DFT results

GaLiSiO$_4$ in C2/m, pressurized to 8 GPa | DFT (PBEsol) | lowest optical phonon at the zone centre (negative if imaginary): 113.1 cm⁻¹ | mean electronic relative permittivity: 3.417 | long-wavelength refractive index (mean over directions): 1.848
TaPb$_2$ScO$_6$ in Amm2 | DFT (PBE) | lattice constant a: 8.170 Å | lattice constant b: 5.847 Å | lattice constant c: 5.951 Å | density: 8.601 g/cm³ | mean distance to the nearest neighbour: 2.053 Å
CrLaGe$_3$ in P6$_3$/mmc, -1.5% isotropic strain within the (11$\bar{2}$0) plane | r2SCAN meta-GGA | net moment: 0.33 μB/atom; vs experimental value: unstrained CrLaGe3 (hexagonal, P63/mmc): saturation moment per atom = 0.25 μB
NbHf$_5$ in Pmm2 | PET-OMAD-S (machine-learned potential) | volume: 20.9 Å³/atom
TiMg$_2$GeO$_6$ in R3, -1.6% isotropic strain within the (10$\bar{1}$0) plane | DFT (PBE) | volume: 10.1 Å³/atom
ordered Hf$_{0.25}$Zr$_{0.5}$Ti$_{0.25}$O$_2$ in P2, ordered, space group P2, 25% unlike pairs | SevenNet-0+D3(BJ) (machine-learned potential) | energy relative to the C222 order with 100% unlike pairs: 0.520 meV/atom
ScTlSe$_2$ in R$\bar{3}$m | GLLB-SC | hole mass (harmonic mean over directions): 0.279 m_e
GaAlInYO$_6$ in R3 | r2SCAN meta-GGA | computed band gap: 3.48 eV
MoCaSr$_2$O$_6$ in Fm$\bar{3}$m | PBE0@PBE | computed smallest direct gap: 4.611 eV; vs experimental value: MoCaSr2O6 (P21/c): optical gap = 2.7 eV (at room temperature, from the onset of optical absorption)
cubic double perovskite TaBiBa$_2$O$_6$ | DFT (PBE) | energy of formation: -2.55 eV/atom
In2NP in P-4m2 | HSEsol | computed band gap: 0.00 eV
rock-salt TiC in Fm-3m | DFT (PBEsol) | density of states within about 0.2 eV of the Fermi level: 0.150 states/eV per atom | mean Fermi velocity: 5.643 10⁵ m/s | shear modulus (Hill average): 188.0 GPa | Young's modulus (Hill average): 456.8 GPa | elastic constant C11: 555.7 GPa | elastic constant C12: 122.2 GPa; vs experimental value: shear modulus = 186 GPa (single crystal, 298 K), Young's modulus = 460 GPa (cubic, ceramic, approximate), C11 = 512 GPa (single crystal), C12 = 113 GPa (cubic, single crystal, 298 K)
Fe$_2$LiP$_2$O$_8$ in Cm | r2SCAN meta-GGA | largest spin moment on one atom: 4.080 μB
VHfCSi in R3m | DFT (PBEsol) | volume: 13.3 Å³/atom
Bi$_2$Y$_2$PCl in P3m1 | PBE+D3(BJ) | energy of formation: -0.79 eV/atom
TiNb$_2$Hf$_2$C$_5$ in I4mm, pressurized to 8 GPa | SCAN | volume: 11.1 Å³/atom
ordered CsSnCl$_{1.5}$Br$_{1.5}$ in P$\bar{4}$m2 | PW91 | volume: 39.0 Å³/atom
Co$_7$Zr$_4$Ge$_6$ in Im$\bar{3}$m, uniaxial strain ∥ [001]: +0.5% | DFT (PBE) | volume: 14.4 Å³/atom
ordered SnSe$_{1.25}$S$_{0.75}$ in Cm, uniaxial strain ∥ [100]: -1% | PBE+D3 (remark: doubtful) | hole mass (harmonic mean over directions): 0.741 m_e
ordered Ba$_{0.5}$Sr$_{0.5}$HfO$_3$ in P4/mmm, uniaxial strain ∥ [110]: -1% | DFT (PBE) | volume: 14.4 Å³/atom
LaFeO3 in R-3c, at 3 GPa | DFT (PBEsol) | volume: 11.0 Å³/atom; vs experimental value: LaFeO3 (Pnma) at ambient pressure: volume = 12.10 Å³/atom (50 K, diffraction)
CoBi2VO6 in C2/c | PBE+U | volume: 12.6 Å³/atom
Ga$_4$N$_3$As in P3m1, uniaxial strain ∥ [1$\bar{1}$00]: +1.5% | DFT-LDA | computed band gap: 0.00 eV
Ga$_2$InLi$_3$S$_6$, 2D sheet | DFT (PBEsol) (remark: doubtful) | mean distance to the nearest neighbour: 2.349 Å